DFT results

Sc5Pt2As (space group I4/mcm) by r²SCAN → cell volume per atom 20 Å³ per atom
Na3Sr3AlP4 (space group P63mc) by r2SCAN+rVV10 → cell volume per atom 25 Å³ per atom
K2(N3)Cl (space group P4/mbm) by r²SCAN → cell volume per atom 20 Å³ per atom
Cs5NpO5 (space group C2/m) by r2SCAN+U → cell volume per atom 31 Å³ per atom
Ca3BN2I3 (space group R32) by r2SCAN+rVV10 → cell volume per atom 27 Å³ per atom
TiTaMnCo (space group P4mm) by r²SCAN → cell volume per atom 14 Å³ per atom
LiHfNiGa (space group F-43m) by r²SCAN → cell volume per atom 14 Å³ per atom
CuCoCrO4 (space group P4122) by r2SCAN+U → cell volume per atom 10 Å³ per atom
Rb2KTlI4 (space group P2/m) by r2SCAN+rVV10 → cell volume per atom 46 Å³ per atom
FeSi-type cobalt monogermanide by r²SCAN → cell volume per atom 12 Å³ per atom
TiIrP (space group Pnma) by r²SCAN → cell volume per atom 14 Å³ per atom
Co6ZnIn5 (space group Cmmm) by r²SCAN → cell volume per atom 15 Å³ per atom
C10H10N8O6S (space group C2/c) by r2SCAN+rVV10 → cell volume per atom 9 Å³ per atom
V5Mo4Ru (space group P4/mmm) by r²SCAN → cell volume per atom 14 Å³ per atom
Ta4RhPt3 (space group C2/m) by r²SCAN → cell volume per atom 16 Å³ per atom
Na2HAsO4 (space group P21) by r²SCAN → cell volume per atom 12 Å³ per atom
La5CTe4 (space group I4) by r2SCAN+rVV10 → cell volume per atom 31 Å³ per atom
Ag7As (space group Fm-3m) by r²SCAN → cell volume per atom 17 Å³ per atom
LaCuSi (space group P-6m2) by r²SCAN → cell volume per atom 21 Å³ per atom [measured: LaCuSi (P63/mmc): volume = 21.41 Å³/atom (diffraction)]
YRuGa4 (space group P21/m) by r²SCAN → cell volume per atom 18 Å³ per atom
HoY2N3 (space group P-3m1) by r²SCAN → cell volume per atom 15 Å³ per atom
Cu6GaGe (space group P-6m2) by r²SCAN → cell volume per atom 12 Å³ per atom
Y5NS4 (space group I4/mmm) by r²SCAN → cell volume per atom 20 Å³ per atom
C28H18N4O8Zn2 (space group P-1) by r2SCAN+rVV10 → cell volume per atom 10 Å³ per atom
CsRbY2S4 (space group P-6m2) by r2SCAN+rVV10 → cell volume per atom 28 Å³ per atom
SrCuHg2F8 (space group P-1) by r2SCAN+U → cell volume per atom 14 Å³ per atom
SrMg9Ir2 (space group I41/amd) by r²SCAN → cell volume per atom 21 Å³ per atom
Nb (space group Fd-3m) by r²SCAN → cell volume per atom 19 Å³ per atom [measured: Nb (Im-3m): volume = 18.56 Å³/atom (diffraction)]
Rb2Ag2SrCl6 (space group C2/m) by r2SCAN+rVV10 → cell volume per atom 30 Å³ per atom
MgCo2Al (space group P4/mmm) by r²SCAN → cell volume per atom 13 Å³ per atom
Y3MgAgAu2Al2 (space group Amm2) by r²SCAN → cell volume per atom 22 Å³ per atom
FeH2Cl2 (space group Cccm) by r2SCAN+U+rVV10 → cell volume per atom 19 Å³ per atom